Calculated properties

| Compound | Space group | Case | Theory | Remark | Result | experimental value |
|---|---|---|---|---|---|---|
| diamond cubic Si | Fd-3m | - | GGA-PBE | - | computed electronic band gap 0.6 eV | band gap = 1.09 eV (pure) |
| zirconium silicate | F-43m, No. 216 | -1.5% (110) biaxial strain | rigid-ion Morse (force field) | - | volume 24 Å³ per atom | unstrained ZrSiO4 (I41/amd): volume = 10.97 Å³/atom (diffraction) |
| TaZrHf2O8 | Amm2, No. 38 | -4.5% [010] uniaxial strain | GGA-PBEsol | - | energy relative to the unstrained structure 15.62 meV/atom; applied uniaxial stress (σ > 0 for tension) -10.20 GPa | - |
| LaOBiS2 | - | free-standing 2D crystal, strained +1% along both in-plane axes | GGA-PBE | - | ⟨dNN⟩ 2.534 Å; vertical distance between the top and bottom atoms 11.03 Å; min. S–1NN distance 2.495 Å; distance from sulfur to the furthest atom in its first coordination sphere 2.903 Å | - |
| θ-alumina | - | - | HSE | - | computed electronic band gap 6.5 eV | band gap = 7.4 eV (θ) |
| tetrataenite (FeNi) | - | - | r²SCAN | - | volume 11 Å³ per atom | volume = 11.49 Å³/atom (diffraction) |
| TiNbTa2Si4 | Pmm2, No. 25 | - | r²SCAN | - | formation energy -0.3 eV atom⁻¹ | - |
| MnNaAs | P4/nmm, No. 129 | -2.4% (110) biaxial strain | DFT-LDA | - | net magnetic moment μ 0.0 μ_B/atom | - |
| Ta4NbTiC4 | C2/m | - | PET-OMat-S (machine-learned potential) | - | formation energy -0.7 eV atom⁻¹ | - |
| ordered In0.5Ga0.5Se | - | free-standing 2D crystal, at the lattice parameters of InGaS2 | HSE06@PBE | doubtful | IP 6.2 eV | - |
| Nb3Hf3CN5 | P3m1, No. 156 | - | PET-OMat-S (machine-learned potential) | - | elastic modulus C44 169.4 GPa; Poisson's ratio from the Hill-averaged bulk and shear moduli 0.283; longitudinal wave velocity of the polycrystalline aggregate 6.378 km/s; S-wave velocity of the polycrystalline material 3.508 km/s; Debye temperature derived from elastic moduli 516.2 K | - |
| wurtzite Si0.5Ge0.5 | - | - | r²SCAN | - | volume 21 Å³ per atom | - |